GGA-PBE gives a 2D slab of Sn3Se4S2 (uniaxially strained in-plane by -1%, normal to a shortest lattice vector) a hole effective mass (harmonic mean over directions) of 0.409 m_0, an E_strain of 0.816 meV/atom and a uniaxial stress as force per unit width (positive for tension) of -0.615 N/m.
rev-vdW-DF2 predicts that HfZr2VO8 (P3m1) has a volumetric mass density of 5.558 g cm⁻³, a mean nearest-neighbor separation of 2.075 Å, an a-axis lattice constant of 3.196 Å, a cell length c of 18.23 Å and a mean O-site bond distance (CN = 3) of 2.075 Å.
GGA-PBE gives Ni3PdGeSi3 (Pm) (remark: doubtful: it includes the strain energy of another functional's geometry) a ΔHf of -0.42 eV/atom.
r²SCAN predicts that FeNiO3 (R-3) has a mean density of states in a window of roughly ±0.2 eV centred on EF of 0.297 states/eV per atom, a spin polarization near the Fermi level of 99.98 % and a largest local magnetic moment (spin contribution) of 3.401 μ_B.
GGA-PBEsol gives K2ClBr (R-3m) a lowest zone-center optical phonon frequency (negative if imaginary) of 85.01 1/cm, a mean clamped-ion dielectric constant of 2.509, a direction-averaged n(0) of 1.584 and a signed birefringence (nε − nω) of -0.003.
PET-OMat-S (machine-learned potential) predicts that lead metaantimonate (R-3m) has a V/N of 13.5 Å^3/atom. Measurements on PbSb2O6 (P-31m) find a volume of 14.54 Å³/atom (diffraction).
GGA-PBEsol predicts that a 2D slab of nickel oxide has a total magnetic moment per atom of 0.55 Bohr magnetons per atom.
GGA-PBE predicts that CoRu3Si8 (R-3m) has a ΔHf of -0.32 eV/atom.
GGA-PBE gives L12 MnNi3 a total magnetic moment per atom of 1.22 Bohr magnetons per atom. Experiment gives MnNi3 (Pm-3m) a saturation moment per atom of 1.02 μB (Cu3Au type (L1_2)).
PET-OMat-S (machine-learned potential) gives Ca3LaPb8 (P-4m2) a ΔHf of -0.22 eV/atom.
GGA-PBEsol gives monoclinic hafnium oxide (P21/c) ((001) in-plane biaxial strain of -1.5%) a longest Hf–neighbour distance in the first coordination sphere of 2.245 Å and an out-of-plane strain normal to (001) of 1.488 %.
GGA-PBE predicts that HfMoN2 (P-3m1) ((11-20) in-plane biaxial strain of -2%) has a V/N of 10.7 Å^3/atom.
GGA-PBE gives In3GaBi4 (Cm) (in the unit cell of In3GaSb4) a computed energy band gap of 0.00 eV.
LDA gives a sheet of Ge2SSe an in-plane ⟨Y2D⟩ of 42.73 N/m.
GGA-PBEsol gives HfAuGa (P-6m2) (+4.5% biaxial strain in the (0001) plane, other dimensions held) a mean density of states in a window of roughly ±0.2 eV centred on EF of 0.495 states/eV per atom.
GGA-PBEsol gives Hf3SnO8 (P-43m) (remark: doubtful) a CBM effective mass of 0.72 m_0.
GGA-PBE predicts that L12 FeNi3 (Pm-3m) has a mean density of states in a window of roughly ±0.2 eV centred on EF of 0.766 states/eV per atom, a ⟨vF⟩ of 3.164 10⁵ m/s, a spin polarization near the Fermi level of -60.85 % and a largest local magnetic moment (spin contribution) of 2.900 μ_B. Measurements on it find an ordered moment of 2.75 μB (for Fe, neutron diffraction).
SevenNet-l3i5 (machine-learned potential) gives Mg6CdZnO8 (P4/mmm) (-2% [001] uniaxial strain) an E_strain of 2.644 meV/atom and a tension-positive uniaxial stress of -4.199 GPa.
GGA-PBEsol gives MnFe3 (R-3m) ((11-20) in-plane biaxial strain of +0.5%) a cell length c of 2.412 Å, a volumetric mass density of 8.442 g cm⁻³, a mean nearest-neighbor separation of 2.412 Å, a minimum distance from Mn to its nearest neighbors of 2.412 Å, a longest Mn–neighbour distance in the first coordination sphere of 2.435 Å and an out-of-plane strain normal to (11-20) of -0.368 %.
r2SCAN+rVV10 gives Mo3ReS8 (Pmm2) a V/N of 18.0 Å^3/atom.
GGA-PBE predicts that KSn2 (Fd-3m) (in the unit cell of KBi2) has a computed energy band gap of 0.00 eV.
GFN1-xTB (tight binding) gives SnSi4Ge5 (I-4) (remark: without LO-TO splitting) a maximum zone-center phonon frequency (no LO-TO splitting) of 341 1/cm.
GGA-PBEsol predicts that ZrWN2 (P-6m2) has a V/N of 12.6 Å^3/atom.
PBE+D3(BJ) predicts that Sb4As3I3 (Cm) has a minimum distance from I to its nearest neighbors of 3.048 Å and a longest I–neighbour distance in the first coordination sphere of 3.638 Å.